compound, symmetry, case, method, result, experiment
ordered PtS0.6SeTe0.4, "P3m1, no. 156", -, r2SCAN+D3(BJ), lowest optical phonon frequency at Γ (imaginary shown as negative) 14.00 cm⁻¹, -
LaYSn2, P4/mmm, -, PBEsol, ħω_p (directional average) 3.346 eV; intraband plasma energy for polarisation parallel to the basal plane 3.026 eV; Drude plasma energy ħω_p along the c axis 3.909 eV; direction-averaged ρλ 18.26 10⁻¹⁶ Ω m²; basal-plane ρλ 22.74 10⁻¹⁶ Ω m²; ρ_0λ along c 13.10 10⁻¹⁶ Ω m², -
Sn2Pb2MgSe5, "R3m, no. 160", -, HSE06, cell volume per atom 26.8 A^3/atom, -
fluorite-type nickel disilicide, -, +3% uniaxial strain along [110], HSE06, cell volume per atom 13.1 A^3/atom, unstrained NiSi2 (Fm-3m): volume = 13.17 Å³/atom (diffraction)